First-principles data

When unstrained GaP (F-43m) is measured, the volume is 20.24 Å³/atom (diffraction). Calculations on zinc-blende gallium(III) phosphide (space group F-43m) (-2.25% biaxial strain in the (001) plane) with PET-OMAD-S (machine-learned potential) yield a volume of 19.6 Å^3/atom.
Calculations on Al2PSb (space group P-4m2) (+1.2% uniaxial strain along [110]) with PET-OMat-S+D3(BJ) (machine-learned potential) yield a volume of 24.4 Å^3/atom.
Calculations on Ge3Si (space group P3m1) (-3% biaxial strain in the (0001) plane) with PBE+D3(BJ) yield a volume of 21.1 Å^3/atom.
In the lab, Li3As (P63/mmc) shows a volume of 16.27 Å³/atom (diffraction). With PBE, we obtain for lithium arsenide (space group P63/mmc) a volume of 16.1 Å^3/atom.
With PET-MAD-S 1.6 (machine-learned potential), we obtain for zinc-blende BeS (space group F-43m) (+2.4% uniaxial strain along [111]) a volume of 14.7 Å^3/atom.
Experiment gives AgBr (Fm-3m) at ambient pressure a volume of 24.07 Å³/atom (diffraction). Calculations on rock-salt silver(I) bromide (space group Fm-3m) (at 2 GPa) with PBE yield a volume of 23.9 Å^3/atom.
With PBEsol, we obtain for SnPdAu2 (space group P-6m2) a volume of 20.2 Å^3/atom.
Calculations on Ru2IrNi (space group P-6m2) with SCAN yield a volume of 12.7 Å^3/atom.
With PBEsol, we obtain for B2NP (space group I-42d) a volume of 8.5 Å^3/atom.
Experiment gives unstrained TaAl3 (I4/mmm) a volume of 15.75 Å³/atom (293 K, diffraction). With PBEsol, we obtain for D022 tantalum trialuminide (-1.2% biaxial strain in the (110) plane) a volume of 15.3 Å^3/atom.
Calculations on TiTa2NbN4 (space group I-4m2) with PBEsol yield a volume of 10.2 Å^3/atom.
With PET-OMAD-S (machine-learned potential), we obtain for D022 vanadium trialuminide a volume of 14.4 Å^3/atom.
With SevenNet-0 (machine-learned potential), we obtain for Nb2C (space group P-3m1) a volume of 14.3 Å^3/atom.
Measurements on NiB (Cmcm) find a volume of 8.02 Å³/atom (diffraction). With PET-OMat-S (machine-learned potential), we obtain for NiB (space group Cmcm) a volume of 8.0 Å^3/atom.
When MgRh (Pm-3m) is measured, the volume is 14.88 Å³/atom (diffraction). Calculations on B2 MgRh with rev-vdW-DF2 yield a volume of 14.9 Å^3/atom.
Calculations on AgZnP (space group F-43m) with r²SCAN yield a volume of 17.7 Å^3/atom.
With PBEsol, we obtain for A15 Mo3Ge a volume of 14.8 Å^3/atom.
With SevenNet-l3i5 (machine-learned potential), we obtain for AlNbWC (space group P-6m2) a volume of 14.2 Å^3/atom.
As measured, Bi2Mg2Ca (P-3m1) at ambient pressure has a volume of 29.57 Å³/atom (173 K, diffraction). Calculations on Bi2Mg2Ca (space group P-3m1) (at 1 GPa) with PBEsol yield a volume of 28.8 Å^3/atom.
With RPBE, we obtain for AlInPAs (space group Pmm2) (-1% biaxial strain in the (001) plane) a volume of 25.2 Å^3/atom.
Experimentally, CaF2 (Fm-3m) has a volume of 13.59 Å³/atom (298 K, diffraction). With PBE, we obtain for alpha-calcium fluoride a volume of 13.9 Å^3/atom.
With LDA, we obtain for TiSiC2 (space group P-4m2) a volume of 11.4 Å^3/atom.
Calculations on hexagonal niobium diboride with rev-vdW-DF2 yield a volume of 9.3 Å^3/atom.
Measurements on GaAs (F-43m) find a volume of 22.59 Å³/atom (diffraction). With GFN1-xTB (tight binding), we obtain for zinc-blende gallium(III) arsenide (space group F-43m) a volume of 24.1 Å^3/atom.